formula	symmetry	system	theory	V/N [A^3/atom]	expt.
Y3GaN4	P3m1	pressure: 16 GPa	PET-OMat-S (machine-learned potential)	14	-
Ge2SiC	P-6m2	-	DFT (LDA)	19	-
Cd3In2GeO8	Cm	-	MACE-MPA-0 (machine-learned potential)	14	-
ordered In0.5Ga0.5Sb	P3m1	-2% biaxial strain parallel to (0001)	PBE+D3	31	-
PbZrO2Se	P4mm	-	DFT-PBE	20	-
δ-titanium nitride	-	-0.75% biaxial strain parallel to (110)	DFT-PBE	9	unstrained TiN (Fm-3m): volume = 9.51 Å³/atom (diffraction)
CdNbSb2	P3m1	-	MACE-MPA-0 (machine-learned potential)	29	-
Cd2HgSe3	I-4m2	-	DFT-PBEsol	28	-
WAsO5	Pnma	-	SevenNet-l3i5 (machine-learned potential)	16	-
Ga5AlAs6	Pm	-	DFT (LDA)	22	-
rubidium hexafluoroantimonate	R-3	-	DFT-PBEsol	16	-
CsNbS3	Pm-3m	-	SevenNet-0 (machine-learned potential)	24	-